According to MACE-MPA-0+D3(BJ) (machine-learned potential), MgGeO3 (space group R32) has a polycrystalline shear modulus in the Voigt-Reuss-Hill approximation of 98.56 GPa, a Young's modulus E in the Hill approximation of 248.5 GPa, a stiffness matrix element C11 of 306.2 GPa, a stiffness matrix element C12 of 121.1 GPa, a stiffness matrix element C13 of 93.40 GPa and a stiffness matrix element C33 of 328.3 GPa.
According to PET-OMAD-S (machine-learned potential), Hf$_{2}$Rh$_{3}$Zn$_{3}$ intermetallic (space group No. 99) has a polycrystalline shear modulus in the Voigt-Reuss-Hill approximation of 63.07 GPa, a Young's modulus E in the Hill approximation of 165.6 GPa, a stiffness matrix element C11 of 220.6 GPa, a stiffness matrix element C12 of 118.3 GPa, a stiffness matrix element C13 of 114.4 GPa and a stiffness matrix element C33 of 194.6 GPa.
According to PET-OMat-S (machine-learned potential), hafnium niobium silicide (Hf$_{3}$NbSi$_{8}$) (space group No. 21) has a polycrystalline shear modulus in the Voigt-Reuss-Hill approximation of 99.80 GPa, a Young's modulus E in the Hill approximation of 242.9 GPa, a Poisson's ratio (Hill) of 0.217, a longitudinal wave speed c$_{L}$ in a polycrystal of 6.081 km/s, a shear sound speed (polycrystalline) of 3.657 km/s and a Debye temperature (elastic) of 479.7 K.
At the GFN1-xTB (tight binding) level, Al$_{3}$P$_{2}$As (space group No. 156) shows a polycrystalline shear modulus in the Voigt-Reuss-Hill approximation of 34.53 GPa, a Young's modulus E in the Hill approximation of 88.83 GPa, a stiffness matrix element C11 of 123.6 GPa, a stiffness matrix element C12 of 46.45 GPa, a stiffness matrix element C13 of 38.02 GPa and a stiffness matrix element C33 of 131.4 GPa.
According to MACE-MPA-0 (machine-learned potential), magnesium calcium oxide (MgCaO$_{2}$) (space group No. 31) has a polycrystalline shear modulus in the Voigt-Reuss-Hill approximation of 32.70 GPa and a Young's modulus E in the Hill approximation of 86.68 GPa.
When LiTaO3 (R3c) is measured, the Young's modulus is 200 GPa (approximate value). When LiTaO3 (trigonal, R3c) is measured, the shear modulus is 92.02 GPa (298 K, Hill average of single-crystal elastic constants). According to DFT (PBEsol), paraelectric lithium metatantalate has a polycrystalline shear modulus in the Voigt-Reuss-Hill approximation of 103.3 GPa, a Young's modulus E in the Hill approximation of 254.3 GPa, a stiffness matrix element C11 of 293.4 GPa, a stiffness matrix element C12 of 66.55 GPa and a stiffness matrix element C13 of 104.2 GPa.
At the MACE-MPA-0 (machine-learned potential) level, Sn$_{3}$SiO$_{8}$ (space group No. 71) shows a polycrystalline shear modulus in the Voigt-Reuss-Hill approximation of 90.55 GPa, a Young's modulus E in the Hill approximation of 234.1 GPa, a Poisson's ratio (Hill) of 0.293, a longitudinal wave speed c$_{L}$ in a polycrystal of 7.045 km/s, a shear sound speed (polycrystalline) of 3.813 km/s and a Debye temperature (elastic) of 563.2 K.
According to SevenNet-l3i5 (machine-learned potential), TiGeC2 (space group P3m1) has a polycrystalline shear modulus in the Voigt-Reuss-Hill approximation of 58.37 GPa, a Young's modulus E in the Hill approximation of 157.5 GPa, a stiffness matrix element C11 of 285.4 GPa, a stiffness matrix element C12 of 121.7 GPa, a stiffness matrix element C13 of 130.2 GPa and a stiffness matrix element C33 of 237.6 GPa.
At the SevenNet-l3i5 (machine-learned potential) level, tantalum niobium phosphide (Ta$_{2}$NbP$_{3}$) (space group No. 189) shows a polycrystalline shear modulus in the Voigt-Reuss-Hill approximation of 122.3 GPa, a Young's modulus E in the Hill approximation of 304.5 GPa, a Poisson's ratio (Hill) of 0.245, a longitudinal wave speed c$_{L}$ in a polycrystal of 6.183 km/s, a shear sound speed (polycrystalline) of 3.593 km/s and a Debye temperature (elastic) of 471.0 K.
According to PET-OMat-S (machine-learned potential), Cu4GaAsO8 (space group I-4m2) has a polycrystalline shear modulus in the Voigt-Reuss-Hill approximation of 37.86 GPa, a Young's modulus E in the Hill approximation of 98.30 GPa, a stiffness matrix element C11 of 260.7 GPa, a stiffness matrix element C12 of 108.5 GPa, a stiffness matrix element C13 of 58.81 GPa and a stiffness matrix element C33 of 49.42 GPa.
In the lab, Si (Fd-3m) shows a shear modulus of 66.5 GPa, a Young's modulus of 162 GPa and a microindentation hardness of 1100 kgf/mm², or 10.79 GPa (293 K, as cast). In the lab, Si (phase not stated) shows a Poisson's ratio of 0.22 (single crystal, listed for {111} silicon). According to WC, hexagonal diamond elemental silicon has a polycrystalline shear modulus in the Voigt-Reuss-Hill approximation of 60.68 GPa, a Young's modulus E in the Hill approximation of 149.8 GPa, a relative energy (diamond lattice taken as zero) of 9.70 meV per atom, a Poisson's ratio (Hill) of 0.235 and a theoretical Vickers hardness (H$_{v}$, empirical model) of 9.163 GPa.
At the MACE-MPA-0 (machine-learned potential) level, niobium molybdenum nitride (NbMoN$_{2}$) (space group No. 164) shows a polycrystalline shear modulus in the Voigt-Reuss-Hill approximation of 176.3 GPa, a Young's modulus E in the Hill approximation of 458.8 GPa, a stiffness matrix element C11 of 599.0 GPa, a stiffness matrix element C12 of 274.8 GPa, a stiffness matrix element C13 of 221.7 GPa and a stiffness matrix element C33 of 848.3 GPa.
At the DFT (r2SCAN) level, indium gallium nitride (In$_{2}$GaN$_{3}$) (space group No. 156) shows a polycrystalline shear modulus in the Voigt-Reuss-Hill approximation of 64.45 GPa, a Young's modulus E in the Hill approximation of 169.4 GPa, a stiffness matrix element C11 of 251.5 GPa, a stiffness matrix element C12 of 102.8 GPa and a stiffness matrix element C13 of 89.04 GPa.
As measured, Pd (Fm-3m) has a shear modulus of 48 GPa (fcc, 293 K), a Young's modulus of 112 GPa, a C11 of 227 GPa (cubic, single crystal, 298 K, adiabatic), a C12 of 176.04 GPa (fcc, single crystal, 300 K, adiabatic), a C44 of 72 GPa (cubic, single crystal, 298 K, adiabatic) and a Poisson's ratio of 0.393 (polycrystal, 291 K, pure, cast). At the EAM (force field) level, fcc palladium shows a polycrystalline shear modulus in the Voigt-Reuss-Hill approximation of 49.36 GPa, a Young's modulus E in the Hill approximation of 136.6 GPa, a stiffness matrix element C11 of 232.7 GPa, a stiffness matrix element C12 of 175.7 GPa, a stiffness matrix element C44 of 71.28 GPa and a Poisson's ratio (Hill) of 0.383.
As measured, W (Im-3m) has a shear modulus of 160 GPa (isotropic-solid value), a Young's modulus of 410 GPa (bcc, 293 K), a C11 of 502 GPa (single crystal, 298 K), a C12 of 198 GPa (cubic, single crystal, 293 K), a C44 of 160 GPa (bcc) and a Poisson's ratio of 0.29 (soft). According to GFN1-xTB (tight binding), bcc wolfram has a polycrystalline shear modulus in the Voigt-Reuss-Hill approximation of 136.3 GPa, a Young's modulus E in the Hill approximation of 352.7 GPa, a stiffness matrix element C11 of 423.2 GPa, a stiffness matrix element C12 of 216.0 GPa, a stiffness matrix element C44 of 163.8 GPa and a Poisson's ratio (Hill) of 0.294.
According to PET-MAD-S 1.6 (machine-learned potential), sodium molybdenum carbide (NaMoC$_{3}$) (space group No. 221) (at the lattice parameters of NaMoO$_{3}$) has a polycrystalline shear modulus in the Voigt-Reuss-Hill approximation of 74.19 GPa, a Young's modulus E in the Hill approximation of 202.4 GPa, a stiffness matrix element C11 of 696.7 GPa, a stiffness matrix element C12 of 24.24 GPa, a stiffness matrix element C44 of 6.18 GPa and a Poisson's ratio (Hill) of 0.364.